First-principles data

r²SCAN with spin–orbit coupling gives tetragonal Cu₃AsO₄ in No. 121 (remark: The undoped crystal's own electrons and holes change the coefficient by 10 μV/K or more up to 10²¹ per cm³ at 300 K, up to 10²¹ at 600 K and up to 10²¹ at 900 K, and the second set's often at heavier doping and lower temperature too. Those values, of which some even have their sign reversed, hang on the overlap, and on giving electrons and holes the same relaxation time. r2SCAN can close a real gap. HSE06 gives these bands a gap of 0.39 eV) a undoped Seebeck coefficient with scattering by density of states (300 K) of -135 μV/K, a undoped Seebeck coefficient with scattering by density of states (600 K) of -108 μV/K and a undoped Seebeck coefficient with scattering by density of states (900 K) of -97 μV/K.

r²SCAN+U predicts that trigonal Mg₂Ni₂Ta₂O₉ in No. 165 (T/K = 600) has a lattice thermal conductivity within one 100 nm grain (a) of 3.1 W/(m K), a lattice thermal conductivity within one 100 nm grain (b) of 3.1 W/(m K) and a lattice thermal conductivity within one 100 nm grain (c) of 2.6 W/(m K).

HSE06 with spin–orbit coupling gives holes in the valence band of orthorhombic ordered BaSe₀.₂S₀.₈ in No. 71 a Seebeck coefficient at 300 K (doping 1e+18 per cm³) of 594 μV/K, a Seebeck coefficient at 300 K (doping 1e+19 per cm³) of 399 μV/K, a Seebeck coefficient at 300 K (doping 1e+20 per cm³) of 220 μV/K and a Seebeck coefficient at 300 K (doping 1e+21 per cm³) of 73 μV/K.

r2SCAN predicts that monoclinic Ca₂LaTaO₆ in No. 7 (remark: signs depend on the cell's orientation) has a Pockels coefficient (r33) of -1.40 pm/V, a Pockels coefficient (r62) of 1.29 pm/V, a Pockels coefficient (r21) of 0.50 pm/V and a Pockels coefficient (r53) of 0.06 pm/V.

r²SCAN+rVV10 and HSE06 gives orthorhombic Cs₂RhOCl₅ in No. 63 a static permittivity of 6.1.

r2SCAN predicts that n = 2 Ruddlesden–Popper Sr₃Ti₂O₇ has a vibrational free energy (50 K) of 57 meV/atom, a vibrational free energy (100 K) of 55 meV/atom, a vibrational free energy (200 K) of 44 meV/atom, a vibrational free energy (298 K) of 25 meV/atom, a vibrational free energy (600 K) of -71 meV/atom and a vibrational free energy (1000 K) of -256 meV/atom.

r²SCAN+rVV10 gives rhombohedral La₂GeI₂ in No. 166 (T/K = 300) a median speed (heat carriers along the worst direction) of 0.76 km/s and a median lifetime (heat carriers along the worst direction) of 60 ps.

r2SCAN gives cubic Na₈TiAs₄ in No. 227 (T/K = 300) a frequency below which heat is carried in 100 nm grains (50%) of 44 cm-1 and a frequency below which heat is carried in 100 nm grains (90%) of 123 cm-1.

r²SCAN+rVV10 and r²SCAN predicts that hexagonal Rb₆HgSe₄ in No. 186 has a largest longitudinal e of 0.41 C/m², a largest longitudinal d of 42.6 pC/N, a largest shear d of 44.9 pC/N, a size of hydrostatic d of 12.7 pC/N, a largest longitudinal g of 467 mV m/N and a largest thickness coupling k2 of 10.6 %.

r²SCAN with spin–orbit coupling predicts that holes in the valence band of orthorhombic Ag₂SO₄ in No. 70 has a Seebeck coefficient at 600 K (doping 1e+18 per cm³) of 773 μV/K, a Seebeck coefficient at 600 K (doping 1e+19 per cm³) of 575 μV/K, a Seebeck coefficient at 600 K (doping 1e+20 per cm³) of 377 μV/K and a Seebeck coefficient at 600 K (doping 1e+21 per cm³) of 184 μV/K.

r2SCAN predicts that tetragonal HfAu in No. 129 has an electron phonon coupling lambda of 0.26, a three lowest branches share of lambda of 38 %, a superconducting temperature of 0.00 K, a superconducting temperature anisotropic of 0.00 K, a Sommerfeld coefficient with phonon enhancement of 2.8 mJ/(K² mol of formula units) and a states of both spins at Fermi level of 0.46 per eV per atom.

HSE06 with spin–orbit coupling gives holes in the valence band of orthorhombic ordered W₀.₅Mo₀.₅S₂ in No. 38 a Seebeck coefficient at 600 K (doping 1e+18 per cm³) of 540 μV/K, a Seebeck coefficient at 600 K (doping 1e+19 per cm³) of 343 μV/K, a Seebeck coefficient at 600 K (doping 1e+20 per cm³) of 160 μV/K and a Seebeck coefficient at 600 K (doping 1e+21 per cm³) of 62 μV/K.

r2SCAN gives triclinic KNaS₂O₇ in No. 2 a highest polar longitudinal frequency of 1354 cm-1.

HSE06 with spin–orbit coupling predicts that holes in the valence band of tetragonal NaLi₃(NH₂)₄ in No. 82 has a highest power factor over relaxation time (300 K) of 27 ×10¹⁰ W/(m K² s), a highest power factor over relaxation time (600 K) of 39 ×10¹⁰ W/(m K² s) and a highest power factor over relaxation time (900 K) of 40 ×10¹⁰ W/(m K² s).

r²SCAN with spin–orbit coupling gives holes in the valence band of monoclinic MgCd₂O₃ in No. 9 (remark: The undoped crystal's own electrons and holes change the coefficient by 10 μV/K or more up to 10¹⁸ per cm³ at 900 K, and the second set's often at heavier doping and lower temperature too. Those values hang on the gap, and on giving electrons and holes the same relaxation time. r2SCAN usually makes a gap too narrow. HSE06 gives these bands a gap of 2.01 eV) a Seebeck coefficient at 600 K (doping 1e+18 per cm³) of 797 μV/K, a Seebeck coefficient at 600 K (doping 1e+19 per cm³) of 599 μV/K, a Seebeck coefficient at 600 K (doping 1e+20 per cm³) of 403 μV/K and a Seebeck coefficient at 600 K (doping 1e+21 per cm³) of 218 μV/K.

r2SCAN predicts that monoclinic RbVO₂(SO₄)·3H₂O in No. 4 (remark: signs depend on the cell's orientation) has a piezoelectric strain coefficient (d14) of 2.0 pC/N, a piezoelectric strain coefficient (d16) of -8.6 pC/N, a piezoelectric strain coefficient (d21) of 1.0 pC/N, a piezoelectric strain coefficient (d22) of -2.5 pC/N, a piezoelectric strain coefficient (d23) of -4.3 pC/N and a piezoelectric strain coefficient (d25) of 4.3 pC/N.

r²SCAN+rVV10 predicts that triclinic ScPSe₂S₂ in No. 2 has a rms displacement along one axis at 0 K (Sc) of 0.050 Å, a rms displacement along one axis at 0 K (P) of 0.048 Å, a rms displacement along one axis at 0 K (Se) of 0.047 Å and a rms displacement along one axis at 0 K (S) of 0.055 Å.

r2SCAN predicts that orthorhombic Ba₃Al₂N₄ in No. 52 has an electron Frohlich coupling of 2.04, an electron polaron binding of 80 meV, an electron polaron mass of 0.85 m_e and a mean longitudinal polar phonon of 38 meV.

r²SCAN+U predicts that trigonal AgMgCrF₆ in No. 163 has a rms displacement along one axis at 298 K (Ag) of 0.123 Å, a rms displacement along one axis at 298 K (Mg) of 0.110 Å, a rms displacement along one axis at 298 K (Cr) of 0.100 Å and a rms displacement along one axis at 298 K (F) of 0.129 Å.

r2SCAN predicts that orthorhombic Li₃P₇ in No. 19 (T/K = 300) has a frequency below which heat is carried in 100 nm grains (50%) of 38 cm-1 and a frequency below which heat is carried in 100 nm grains (90%) of 88 cm-1.

r2SCAN predicts that Ba3TeO6 in R-3 (at 300 K) has a frequency below which heat is carried in 100 nm grains (50%) of 43 cm-1 and a frequency below which heat is carried in 100 nm grains (90%) of 123 cm-1.

r²SCAN+U predicts that β-MnO2 in P42/mnm has a mean phonon frequency (Mn) of 337 cm-1 and a mean phonon frequency (O) of 499 cm-1.

r2SCAN gives rhombohedral LaOF an energy of formation of -4.16 eV/atom. When it is measured, the formation enthalpy is -1211 kJ/mol (powder, 298 K, oxide melt drop solution calorimetry).

r2SCAN gives tetragonal La₃In₄Ge in No. 140 a plasma energy of 2.2 eV, a root mean square Fermi speed of 0.27 ×10⁶ m/s, a coupling weighted logarithmic mean phonon energy of 8.8 meV, a coupling weighted root mean square phonon energy of 11 meV, a lambda times mean square phonon energy of 83 meV² and a phonon energy below which half of lambda lies of 9.1 meV.